First-principles data

r²SCAN+D3(BJ) predicts that PtSSe (P3m1) (at 3 GPa) has a calculated electronic band gap of 0.00 eV.
GGA-PBEsol predicts that Al₅CuIrTi (P3m1, #156) (+3% biaxial strain in the (0001) plane) has a calculated electronic band gap of 0.00 eV.
MN12-SX predicts that GePtS₃Se (Pm, #6) has a calculated electronic band gap of 1.58 eV.
SCAN gives KO₈Te₂V (C2/m, #12) a calculated electronic band gap of 0.00 eV.
RS-DDH gives ClGaS (P2₁/m, #11) a calculated electronic band gap of 4.85 eV.
HSE06+D3(BJ) predicts that PNO2H6 (C2/m) has a calculated electronic band gap of 0.00 eV.
r²SCAN gives Be₂Hg₂SeTe₃ (P3m1, #156) (+0.8% biaxial strain in the (10-10) plane) a calculated electronic band gap of 0.00 eV.
GGA-PBEsol predicts that Co₂HfZn₂Zr (Amm2, #38) (+1.5% shear strain between [010] and [100]) has a calculated electronic band gap of 0.00 eV.
HSE predicts that Ir₂Pt₇ (P3̄1m, #162) has a calculated electronic band gap of 0.00 eV.
GGA-PBEsol predicts that HfPt₄Sb₄Ti₂ (Ama2, #40) has a calculated electronic band gap of 0.75 eV.
HSE06+D3(BJ) gives AsGeSe (Pnna, #52) (+3% uniaxial strain along [100]) a calculated electronic band gap of 2.19 eV.
Experimentally, AlGaO3 (alloy, R-3c) has a band gap of 6.45 eV (film, XPS energy-loss onset). HSE predicts that AlGaO3 (C2/c) (on the lattice of ScGaO3) has a calculated electronic band gap of 3.53 eV.
PBEsol+DMFT gives ScCu2O4 (I41/a) (on the lattice of GdCu2O4) a calculated electronic band gap of 0.00 eV.
HSEsol gives N₄Sc₂SnZn (Pm, #6) a calculated electronic band gap of 1.92 eV.
HSE predicts that C₅H₁₂Te₄ (I4̄, #82) has a calculated electronic band gap of 3.27 eV.
r²SCAN+rVV10 gives Hf4NbVSe6Te6 (P1) a calculated electronic band gap of 0.00 eV.
PBEsol+DMFT predicts that AlCNNb (C2/m, #12) has a calculated electronic band gap of 0.00 eV.
When unstrained V (Im-3m) is measured, the band gap is 0 eV (a metal, no gap). HSE gives V (Im3̄m, #229) (-1% biaxial strain in the (111) plane) a calculated electronic band gap of 0.00 eV.
HSE predicts that B₄In₂PSb₅ (P3m1, #156) (+0.75% biaxial strain in the (0001) plane) has a calculated electronic band gap of 0.00 eV.
PBEsol+SOC gives CsReCl6 (R-3m) a calculated electronic band gap of 0.00 eV.
r²SCAN0 gives AgO₇S₂Ta (Cmcm, #63) a calculated electronic band gap of 4.55 eV.
HSE predicts that Ag₃NO₃Se (R3c, #161) (+1% uniaxial strain along [1-100]) has a calculated electronic band gap of 1.83 eV.
HSE predicts that Ag₂CuFeO₈Sb₂ (P4̄, #81) (remark: doubtful: it relaxed to a cell whose proportions differ from the given one's by over 8%) has a calculated electronic band gap of 0.61 eV.
HSE gives IrPtNi4Al6 (I4mm) a calculated electronic band gap of 0.00 eV.
HSE06+D3(BJ) predicts that C8H8BrNO2 (P21) (at 1 GPa) has a calculated electronic band gap of 3.34 eV.
In experiments on unstrained CNb (Fm-3m), the band gap is 0 eV (a metal, no gap). HSE predicts that CNb (P6̄m2, #187) (-0.8% uniaxial strain along [0001]) has a calculated electronic band gap of 0.00 eV.
MN12-SX gives ScPtCu2 (P4/mmm) a calculated electronic band gap of 0.00 eV.
r²SCAN+D3(BJ) gives C₂H₄Sb₄ (P2₁/c, #14) (+2% biaxial strain in the (010) plane, other dimensions held) a calculated electronic band gap of 0.00 eV.
vdW-DF2 gives S₈Ta₂TiV (P2/m, #10) (on the lattice of HfTa2VS8) a calculated electronic band gap of 0.00 eV.
HSE predicts that B₂Re (P6₃/mmc, #194) has a calculated electronic band gap of 0.00 eV.
r²SCAN+rVV10 predicts that La2Pt3Ag3 (Amm2) (+3.6% biaxial strain in the (001) plane) has a calculated electronic band gap of 0.00 eV.
AM05 predicts that Ge₆Se₅Te (C2/m, #12) (remark: doubtful: the gap is so narrow that the bands may be crossed or inverted) has a calculated electronic band gap of 0.02 eV.